First-principles data

Crystal; Symmetry; System; expt.; Functional; Remark; Result
Cr2 Hf3 Si4 Ti1; Amm2; -; -; DFT (r2SCAN); -; "cell parameter a 3.754 Å; cell parameter along the b axis 9.162 Å; lattice parameter c 8.989 Å; mass per unit volume 8.591 g cm⁻³; mean nearest-neighbour (NN) spacing 2.480 Å; minimum first-shell coordination distance d_min of Ti 2.523 Å"
C₅₂H₆₂Si₂; P1̄; -; a = 7.7, b = 8.246, c = 17.916 Å (single crystal, 123 K, single-crystal X-ray diffraction, on the paper's own axes); r2SCAN+D3(BJ); doubtful: two programs disagree under rVV10; cell parameter a 7.591 Å
Ge5 Si1 V2 W1; P1; -1.2% uniaxial strain along [010]; -; DFT (r2SCAN); -; "cell parameter a 4.762 Å; cell parameter along the b axis 4.715 Å; lattice parameter c 6.560 Å; mass per unit volume 8.774 g cm⁻³; mean nearest-neighbour (NN) spacing 2.546 Å; minimum first-shell coordination distance d_min of V 2.538 Å"
Ni₃In₂Se₂ shandite; -; -1% biaxial strain in the (0001) plane; unstrained Ni3In2Se2 (R-3m): a = 5.42, c = 14.214 Å (powder XRD); DFT (r2SCAN); -; "cell parameter a 5.368 Å; lattice parameter c 14.28 Å; mass per unit volume 7.880 g cm⁻³; mean nearest-neighbour (NN) spacing 2.410 Å; minimum first-shell coordination distance d_min of Ni 2.270 Å; maximum first-shell Ni–neighbour separation r_max 2.270 Å"
Mg2ZnAs2; Ibam; -1.5% uniaxial strain along [001]; -; DFT (r2SCAN); -; "cell parameter a 6.484 Å; cell parameter along the b axis 11.12 Å; lattice parameter c 5.447 Å; mass per unit volume 4.464 g cm⁻³; mean nearest-neighbour (NN) spacing 2.590 Å; minimum first-shell coordination distance d_min of As 2.534 Å"
Si1 Ti5; R32; at 2.5 GPa; -; DFT (r2SCAN); -; "cell parameter a 5.001 Å; lattice parameter c 13.20 Å; mass per unit volume 4.659 g cm⁻³; mean nearest-neighbour (NN) spacing 2.713 Å; minimum first-shell coordination distance d_min of Si 2.683 Å; maximum first-shell Si–neighbour separation r_max 2.895 Å"
Cu2 S2 Se2 Si1 Zn1; Fmm2; at 8 GPa; -; hybrid DFT (HSE06); -; "cell parameter a 7.330 Å; cell parameter along the b axis 7.493 Å; lattice parameter c 10.56 Å; mass per unit volume 5.068 g cm⁻³; mean nearest-neighbour (NN) spacing 2.199 Å; minimum first-shell coordination distance d_min of Zn 2.320 Å"
Ag2 Al1 Ba4 Zn1; Pmm2; Pmm2 order with 0% unlike pairs; -; DFT (r2SCAN); -; "cell parameter a 4.773 Å; cell parameter along the b axis 5.051 Å; lattice parameter c 12.12 Å; mass per unit volume 4.870 g cm⁻³; mean nearest-neighbour (NN) spacing 3.115 Å"
Cu6 S4 Se3 Te1 V2; Cm; -0.5% biaxial strain in the (001) plane; -; DFT (r2SCAN); -; "cell parameter a 13.24 Å; cell parameter along the b axis 7.934 Å; lattice parameter c 7.657 Å; mass per unit volume 4.848 g cm⁻³; mean nearest-neighbour (NN) spacing 2.278 Å; minimum first-shell coordination distance d_min of Se 2.339 Å"
Ge1 Ir1 La2; P2₁/m; -; -; DFT-PBEsol; -; "cell parameter a 5.989 Å; cell parameter along the b axis 4.188 Å; lattice parameter c 8.401 Å; mass per unit volume 9.079 g cm⁻³; mean nearest-neighbour (NN) spacing 2.827 Å; conventional unit-cell parameter β 109.6 °"
PbNbNO2; P4/mmm; at 12 GPa; -; DFT (r2SCAN); -; "cell parameter a 3.955 Å; lattice parameter c 4.060 Å; mass per unit volume 9.051 g cm⁻³; mean nearest-neighbour (NN) spacing 2.152 Å; minimum first-shell coordination distance d_min of N 2.030 Å; maximum first-shell N–neighbour separation r_max 2.030 Å"
C₆H₈N₂O₂S; P2₁/c; -; a = 7.82, b = 12.99, c = 7.62 Å (150 K, XRD, on the paper's own axes); rVV10; -; "cell parameter a 7.720 Å; cell parameter along the b axis 12.82 Å; lattice parameter c 7.541 Å; mass per unit volume 1.581 g cm⁻³; mean nearest-neighbour (NN) spacing 1.160 Å; conventional unit-cell parameter β 104.2 °"
Fe1 Hf1 O9 Ru1 Sr3; P3m1; -; -; DFT (r2SCAN); doubtful; "cell parameter a 5.552 Å; lattice parameter c 6.819 Å; mean nearest-neighbour (NN) spacing 2.091 Å"
Al3 Ga1 N4; P4̄3m; -; -; DFT-PBEsol; -; "cell parameter a 4.407 Å; mass per unit volume 4.011 g cm⁻³; mean nearest-neighbour (NN) spacing 1.902 Å"
LaZrPd6; P4/mmm; -; -; DFT (r2SCAN); -; "cell parameter a 4.097 Å; lattice parameter c 8.226 Å; mass per unit volume 10.45 g cm⁻³; mean nearest-neighbour (NN) spacing 2.831 Å; minimum first-shell coordination distance d_min of Zr 2.809 Å; maximum first-shell Zr–neighbour separation r_max 2.897 Å"
C₁₄H₄Br₁₀; P1̄; at 2 GPa; C14H4Br10 (P-1): a = 7.864, b = 7.97, c = 9.116 Å (273 K, X-ray diffraction, on the paper's own axes); HSE06+D3; -; "cell parameter a 7.418 Å; cell parameter along the b axis 7.883 Å; lattice parameter c 8.879 Å; mass per unit volume 3.585 g cm⁻³; mean nearest-neighbour (NN) spacing 1.497 Å; minimum first-shell coordination distance d_min of H 1.089 Å"
C₁₀H₁₀Br₄; P2₁/c; at 4 GPa; C10H10Br4 (P21/c): a = 6.97, b = 9.88, c = 9.235 Å (single crystal, 298 K, single-crystal X-ray diffraction, on the paper's own axes); r2SCAN+D3(BJ); -; "cell parameter a 6.358 Å; cell parameter along the b axis 9.560 Å; lattice parameter c 8.500 Å; mass per unit volume 2.968 g cm⁻³; mean nearest-neighbour (NN) spacing 1.282 Å; minimum first-shell coordination distance d_min of Br 1.975 Å"
Al8As3Sb5; R3m; at 2 GPa; -; hybrid DFT (HSE06); -; "cell parameter a 4.191 Å; lattice parameter c 82.24 Å; mass per unit volume 4.180 g cm⁻³; mean nearest-neighbour (NN) spacing 2.536 Å; minimum first-shell coordination distance d_min of Sb 2.600 Å; maximum first-shell Sb–neighbour separation r_max 2.638 Å"
Br3 Cs2 I3 Mo1; P3̄m1; -2% biaxial strain in the (0001) plane; -; DFT (r2SCAN); -; "cell parameter a 7.754 Å; lattice parameter c 13.20 Å; mass per unit volume 4.747 g cm⁻³; mean nearest-neighbour (NN) spacing 2.920 Å; minimum first-shell coordination distance d_min of I 2.757 Å; maximum first-shell I–neighbour separation r_max 2.757 Å"
Co1 Ir2 Ru1; Pmmm; spins parallel; -; DFT-PBEsol; -; "cell parameter a 2.664 Å; cell parameter along the b axis 3.697 Å; lattice parameter c 5.278 Å; mass per unit volume 17.39 g cm⁻³; mean nearest-neighbour (NN) spacing 2.601 Å"
Ca1 K2 Se2; P3̄m1; -; -; hybrid DFT (HSE06); -; "cell parameter a 4.756 Å; lattice parameter c 8.142 Å; mass per unit volume 2.876 g cm⁻³; mean nearest-neighbour (NN) spacing 3.096 Å; minimum first-shell coordination distance d_min of Ca 3.148 Å; maximum first-shell Ca–neighbour separation r_max 3.148 Å"
Co7 K4 O16; P2₁; -; -; DFT (r2SCAN); doubtful: two programs disagree under PBEsol; cell parameter a 7.737 Å
Cu2SO3; P21/c; -1.6% biaxial strain in the (010) plane; -; DFT (r2SCAN); -; "cell parameter a 4.173 Å; cell parameter along the b axis 7.391 Å; lattice parameter c 9.327 Å; mass per unit volume 5.110 g cm⁻³; mean nearest-neighbour (NN) spacing 1.711 Å; minimum first-shell coordination distance d_min of S 1.520 Å"
C₂H₆Se₆; P2₁/c; -; -; r2SCAN+D3(BJ); -; "cell parameter a 8.830 Å; cell parameter along the b axis 4.132 Å; lattice parameter c 15.16 Å; mass per unit volume 3.216 g cm⁻³; mean nearest-neighbour (NN) spacing 1.520 Å; conventional unit-cell parameter β 109.9 °"